| crystal | symmetry | case | method | remark | result | experiment |
|---|---|---|---|---|---|---|
| ordered Sn<sub>0.5</sub>Ge<sub>0.5</sub>Se<sub>2</sub> | #164 | - | r²SCAN+D3(BJ) | - | ΔE<sub>f</sub> -0.3 eV/atom | - |
| Mn2AsPS6 | - | sheet, +3% biaxial strain in its plane | LDA | - | maximum site-projected spin moment 3.694 Bohr magnetons | - |
| PbSiSe<sub>3</sub> | #160 | biaxially strained by +1.6% in the (0001) plane, cell otherwise fixed | rev-vdW-DF2 | - | density of states within about 0.2 eV of the Fermi energy 0.272 states/eV per atom; strain energy per atom 4.407 meV/atom; average in-plane stress (σ<sub>xx</sub> + σ<sub>yy</sub>)/2 (tensile > 0) 1.624 GPa | - |
| Pb<sub>3</sub>Ge<sub>13</sub> | #156 | - | PET-OMat-S (machine-learned potential) | without LO-TO splitting | highest-frequency Γ mode without LO–TO splitting 253 cm-1 | - |
| RuB2 | Pmmn | -1% uniaxial strain along [001] | r²SCAN | - | density of states within about 0.2 eV of the Fermi energy 0.192 states/eV per atom; strain energy per atom 1.858 meV/atom; σ<sub>uniaxial</sub> (tensile > 0) -6.838 GPa | - |
| Zn<sub>5</sub>NiO<sub>6</sub> | #156 | -1% (0001) biaxial strain | PBEsol | - | degree of spin polarisation around E<sub>F</sub> -77.24 %; average in-plane stress (σ<sub>xx</sub> + σ<sub>yy</sub>)/2 (tensile > 0) -1.726 GPa | - |
| TiV2NbO8 | Pmmm | -1.6% uniaxial strain along [100] | SevenNet-l3i5 (machine-learned potential) | - | mean atomic volume 11 Å3/atom | - |
| Sn<sub>2</sub>ZrSi<sub>3</sub>O<sub>12</sub> | #1 | - | PBE | doubtful: it includes the strain energy of another functional's geometry | ΔE<sub>f</sub> -2.3 eV/atom | - |
| titania | #29 | with the lattice vectors of HfO<sub>2</sub> | HSE06 | - | calculated smallest valence-to-conduction band gap at the same k-point 3.462 eV | unstrained TiO2 (anatase, I41/amd): smallest direct gap 3.5 eV |
| ordered Sn<sub>0.5</sub>Ge<sub>0.5</sub>SSe | - | isolated sheet | PBEsol | doubtful | conduction band minimum below the vacuum level 5.4 eV | - |
| ordered GaP<sub>0.4</sub>As<sub>0.4</sub>Sb<sub>0.2</sub> | #44 | - | GFN1-xTB (tight binding) | - | θ<sub>D</sub> from elastic constants 288.1 K | - |
| Bi<sub>2</sub>Al<sub>2</sub>Cd | #65 | - | MACE-MPA-0 (machine-learned potential) | - | mean atomic volume 28 Å3/atom | - |
| BiCuH<sub>4</sub> | #65 | - | r²SCAN+D3(BJ)-ATM | - | mean atomic volume 11 Å3/atom | - |
| hexagonal cadmium sulphide | - | +1.6% (0001) biaxial strain | HSE06 | - | calculated smallest valence-to-conduction band gap at the same k-point 1.873 eV | unstrained CdS (P63mc): band gap 2.42 eV |
| SnGeBi<sub>2</sub>Te<sub>5</sub> | #160 | - | rev-vdW-DF2 | - | unit-cell parameter a 4.350 Å; c 54.65 Å; density 6.940 g/cc; mean NN distance 3.030 Å | - |
| InLi<sub>2</sub>PTe | #123 | - | revPBE+SOC | - | density of states within about 0.2 eV of the Fermi energy 0.260 states/eV per atom | - |